{"formula": "Na4CaCS", "sg": "P-6m2", "case": "P substituting for S, 1 out of 4", "xc": "DFT (LDA)", "DOS near E_F (about ±0.4 eV) [states/eV per atom]": 0.233}
{"formula": "ordered Sn0.5Si0.5O2", "sg": "C222_1", "case": "neutral Cu in an interstitial position, 24-atom supercell", "xc": "DFT-PBEsol", "calculated widest band gap in the vicinity of the Fermi level [eV]": 1.547, "calculated E_gap (HOMO-LUMO) [eV]": 0.000}
{"formula": "Cd2Hg2S3Se(11-20) surface", "sg": "P3m1", "case": "d_slab = 10.7 Å", "xc": "DFT-PBEsol", "calculated E_g (direct) [eV]": 1.204}
{"formula": "O3-type NaCrS2(11-20) surface", "case": "d_slab = 7.1 Å", "xc": "DFT-PBEsol", "surface energy per unit area [J m⁻²]": 0.88}
{"formula": "CsRbAu2Se2", "sg": "Amm2", "xc": "HSE06@PBE", "calculated E_g (direct) [eV]": 2.723}
{"formula": "In6P3As2Sb", "sg": "P3m1", "case": "Te substituting for As (site 2 of 2), 1 out of 6", "xc": "DFT-PBEsol", "remark": "doubtful", "substitution energy E_sub [eV]": 0.35}
{"formula": "1T-SnSe2", "sg": "P-3m1", "xc": "HSE06@PBE", "calculated band-gap energy [eV]": 1.24, "experiment": "band gap = 1.2 eV (300 K, optical absorption)"}
{"formula": "NaNbO2(11-20) surface", "sg": "P6_3/mmc", "case": "d_slab = 7.4 Å", "xc": "revPBE", "remark": "doubtful: it includes the strain energy of another functional's geometry", "surface energy per unit area [J m⁻²]": 1.66}
{"formula": "Li5VP2O9", "sg": "I4/mcm", "case": "neutral Li-on-P antisite defect, 34-atom supercell", "xc": "DFT-PBE", "avg. 1NN radial relaxation around the defect (+ outward, − inward) [angstrom]": 0.119, "largest displacement of a host atom [angstrom]": 0.629}
{"formula": "NaY2ScS4", "sg": "C2/m", "xc": "PET-OMat-S (machine-learned potential)", "heat of formation [eV/atom]": -1.89}
{"formula": "ZnCr2O2Se2", "sg": "Cm", "case": "Bi substituting for Se (site 2 of 3), 1 out of 8", "xc": "DFT-PBEsol", "lattice constant a [angstrom]": 12.18, "lattice parameter b [angstrom]": 6.516, "cell length c [angstrom]": 6.581, "average distance from the dopant site to its 4 nearest neighbors [angstrom]": 2.755, "volume change per atom [%]": 1.800}
{"formula": "SnPbO2", "sg": "P4/nmm", "case": "nanosheet, thickness of 4 layers", "xc": "HSE06@PBE", "ionisation energy [eV]": 5.16}
{"formula": "SrAg2", "sg": "Imma", "case": "neutral Ag monovacancy, strontium-rich, 24 atoms/cell", "xc": "DFT-r2SCAN", "remark": "doubtful: it includes the strain energy of another functional's geometry", "ΔE_f [eV]": 0.31}
{"formula": "BaPbZrSnO6", "sg": "Pmm2", "xc": "DFT (LDA)", "volume per atom [A^3/atom]": 13.9}
{"formula": "MnBi2Te4", "sg": "R-3m", "case": "sheet, 1 layer", "xc": "rev-vdW-DF2", "largest local spin magnetic moment μ_spin [μB]": 4.162}
{"formula": "NbW2ReS8", "sg": "Pmm2", "xc": "r²SCAN+D3(BJ)", "calculated band-gap energy [eV]": 0.00}